## cubic SrTiO3 (space group Pm-3m), ε_[001] = -1.5%, uniaxial
PET-OMat-S (machine-learned potential) results
average volume per atom: 12 Å3/atom
measured: unstrained SrTiO3 (Pm-3m): volume 11.91 Å³/atom (diffraction)

## orthorhombic Hf2GaAl (space group Cmmm), (010) in-plane biaxial strain of +2%
PET-OMAD-S (machine-learned potential) results
average volume per atom: 18 Å3/atom